Calculated properties

hexagonal MgB2, ε_[11-20] = -0.5%, uniaxial
functional: PBEsol
average volume per atom: 9.4 Å3/atom
lab value: unstrained MgB2 (P6/mmm): volume = 9.68 Å³/atom (diffraction)

SnIn2 (Fm-3m, cubic)
functional: PBE
average volume per atom: 31.2 Å3/atom

CaC2-type SrC2, ε_[110] = -1%, uniaxial
functional: CHGNet 0.3.0 (machine-learned potential)
average volume per atom: 19.1 Å3/atom
lab value: unstrained SrC2 (I4/mmm): volume = 19.09 Å³/atom (diffraction)

NbAs (I4_1md, tetragonal), under 10 GPa
functional: PBEsol
average volume per atom: 16.3 Å3/atom
lab value: NbAs (I41md) at ambient pressure: volume = 17.39 Å³/atom (diffraction)

RbInTe2 (I4/mcm)
functional: PET-OMAD-S (machine-learned potential)
average volume per atom: 35.2 Å3/atom

HfNb2CN2 (P-3m1, trigonal)
functional: PET-OMat-S (machine-learned potential)
average volume per atom: 11.5 Å3/atom

NbTi3N4 (P4/mmm, tetragonal)
functional: PBEsol
average volume per atom: 9.6 Å3/atom

ScCl3 (Pm-3m, cubic)
functional: r2SCAN
average volume per atom: 30.6 Å3/atom
lab value: ScCl3 (R-3): volume = 26.11 Å³/atom (293 K, diffraction)